DFT results

PBEsol run on BIBO (BiB₃O₆) finished: lowest ω_opt(Γ) (< 0 if imaginary) = 125.5 cm^-1, mean high-frequency relative permittivity = 3.495, long-wavelength index of refraction (isotropic average) = 1.869; vs observed: electronic permittivity 2.9 (monoclinic, single crystal, along b, 300 K, polarized IR reflectivity), refractive index 1.917 (single crystal, at 1064 nm, greatest principal value, 298 K)
PBEsol run on orthorhombic SnSi₃Ge₄ (Pmm2, No. 25), (001) in-plane biaxial strain of -4.5% finished: energy difference ΔE with respect to the unstrained lattice = 39.61 meV per atom, avg. in-plane stress (+ = tension) = -6.373 GPa